DFT-PBEsol predicts that CaMgPH (R$\bar{3}$m, #166) (+2% (11$\bar{2}$0) biaxial strain) has a cell volume per atom of 18.6 Å³ per atom.
MS0 predicts that AgCuIn$_2$Bi$_2$ (F222, #22) has a density of electronic states g(E) within roughly 0.2 eV on either side of the Fermi level of 0.360 states/eV per atom.
DFT-HSE06 gives B$_3$P$_2$N (P3m1, #156) a calculated minimum direct band gap of 1.921 eV, a hole effective mass (harmonic mean over directions) of 0.375 m_0, a shear modulus (VRH average) of 152.4 GPa, an isotropic Young's modulus in the Voigt–Reuss–Hill (VRH) scheme of 367.0 GPa, a stiffness matrix element C11 of 379.6 GPa and a stiffness matrix element C12 of 149.3 GPa.
DFT-HSE06 predicts that Mg$_2$Zn$_2$S$_3$Te (Cmmm, #65) (in the unit cell of Mg$_2$Cd$_2$S$_3$Te) has a density of electronic states g(E) within roughly 0.2 eV on either side of the Fermi level of 0.097 states/eV per atom.
mBEEF predicts that WV$_2$SiC$_4$ (P3m1, #156) has a density of electronic states g(E) within roughly 0.2 eV on either side of the Fermi level of 0.510 states/eV per atom.
PET-OMAD-S (machine-learned potential) gives CdZn$_4$SSe$_4$ (Imm2, #44) a lattice thermal conductivity (κ$_{xx}$ + κ$_{yy}$ + κ$_{zz}$)/3 at 300 K of 6.826 W m⁻¹ K⁻¹ and a lattice thermal conductivity (κ$_{xx}$ + κ$_{yy}$ + κ$_{zz}$)/3 at 300 K with one isotope per element of 7.004 W m⁻¹ K⁻¹.
DFT-r2SCAN gives HfCu$_2$Al (P6$_3$/mmc, #194) a cell volume per atom of 15.0 Å³ per atom.
PET-MAD-S 1.6 (machine-learned potential) predicts that In3NSb2 (P3m1) has a minimum optical phonon frequency ω$_{min}$ at the Γ point (imaginary modes negative) of 28.31 cm^-1.
PBEsol+DMFT gives LaTiN2 (R-3m) a max. long-lived d moment (PM state) of 0.039 Bohr magnetons, a largest instantaneous d-shell magnetic moment of 1.317 Bohr magnetons and an effective mass enhancement of 1.041.
DFT-HSE06 gives CuAu-I-type PtMn (+0.8% [001] uniaxial strain) (remark: doubtful: the run may have ended in a false, metastable or unconverged electronic or spin state) a density of electronic states g(E) within roughly 0.4 eV on either side of the Fermi level of 0.252 states/eV per atom, a maximum zone-centre phonon frequency ω$_{max}$ of the modelled cell of 226.5 cm^-1 and a maximum local spin moment of 4.413 Bohr magnetons. When unstrained PtMn (P4/mmm) is measured, the ordered moment is 4.3 μB (for Mn, at room temperature).
DFT-PBEsol gives Ta$_6$O (C2/m, #12) (-1.2% (001) biaxial strain) a minimum optical phonon frequency ω$_{min}$ at the Γ point (imaginary modes negative) of 91.34 cm^-1.
DFT (LDA) predicts that NbMo (Cmmm) has a formation energy from the elements of -0.09 eV/atom.